Calculated properties

CoPd3Ni [Cm] by DFT (PBEsol) => average volume per atom 13.1 Å^3/atom
C4H9NO4Se [No. 7], at 1 GPa by HISS => calculated min. direct gap 5.884 eV, directional harmonic mean hole mass ⟨1/mh*⟩⁻¹ 2.031 m_0
Bi4As2S3 [No. 164] by rVV10 => E_f -0.24 eV atom⁻¹
Ag6Pd [No. 148] by MACE-MPA-0 (machine-learned potential) => isotropic shear modulus μ (Hill approximation) 30.52 GPa, E_Hill 82.43 GPa, C11 143.6 GPa, C12 71.38 GPa, C13 61.23 GPa, C33 151.5 GPa
Fe3GeTe2 [P63/mmc] by rVV10 => magnetic moment 1.05 Bohr magnetons per atom [experiment: saturation moment per atom = 0.7391 μB (2 K, vibrating-sample magnetometry)]
ordered AlGaS2.5Se0.5 [No. 5] by SCAN+rVV10 => calculated band gap 1.47 eV
Nb3NiO8 [Cm], on the lattice of V3NiO8 by r²SCAN+rVV10 (remark: doubtful: a control may not isolate what it is meant to, or may not be quite as described) => maximum local spin moment 1.271 μ_B
C5N4 [No. 161], +1% biaxial strain in the (11-20) plane by PBEsol+D3(BJ) (remark: doubtful) => electron effective mass 2.88 m_0